Hf2TiCN2 (space group I4/mmm)
functional: PET-OMat-S (machine-learned potential)
average volume per atom: 11 Å3/atom

CuAu-ordered CuInS2 (space group P-4m2), +1.5% biaxial strain in the (110) plane
functional: BEEF-vdW
average volume per atom: 23 Å3/atom
expt.: unstrained CuInS2 (I-42d): volume = 21.20 Å³/atom (diffraction)

CsRb2InBr3Cl (space group Pm), (001) plane strained biaxially by +1.6%
functional: r²SCAN
average volume per atom: 41 Å3/atom

Cs2NaTlF6 (space group Fm-3m)
functional: SevenNet-0 (machine-learned potential)
average volume per atom: 19 Å3/atom

InHI (space group Immm)
functional: r²SCAN
remark: doubtful: it relaxed to a cell whose proportions differ from the given one's by over 8%
average volume per atom: 34 Å3/atom

ordered Rb0.8K0.2H (space group R-3m)
functional: PBEsol
average volume per atom: 25 Å3/atom

Hf2MoCu (space group P4/mmm)
functional: HSE06
average volume per atom: 18 Å3/atom

ordered Mg0.5Cd0.25Hg0.25Te (space group Pm)
functional: r²SCAN
average volume per atom: 35 Å3/atom

Mg3Pd6Ag2Au (space group C2/m)
functional: HSE06
average volume per atom: 16 Å3/atom

V2AgCu (space group P4mm)
functional: rev-vdW-DF2
average volume per atom: 14 Å3/atom

Y2GaC (space group R-3m)
functional: r²SCAN+SOC
average volume per atom: 21 Å3/atom

La2AgF8 (space group C2/m)
functional: LDA
average volume per atom: 15 Å3/atom

BaSrZrPdO6 (space group F-43m)
functional: LDA
average volume per atom: 13 Å3/atom

ordered Sc0.5In0.5N (space group C2/m)
functional: r²SCAN
average volume per atom: 12 Å3/atom

CrB-type VB
functional: rSCAN
average volume per atom: 9 Å3/atom
expt.: volume = 9.43 Å³/atom (diffraction)

NaTaO3 (space group Cmmm)
functional: SevenNet-l3i5 (machine-learned potential)
average volume per atom: 13 Å3/atom
expt.: NaTaO3 (Pnma): volume = 12.54 Å³/atom (diffraction)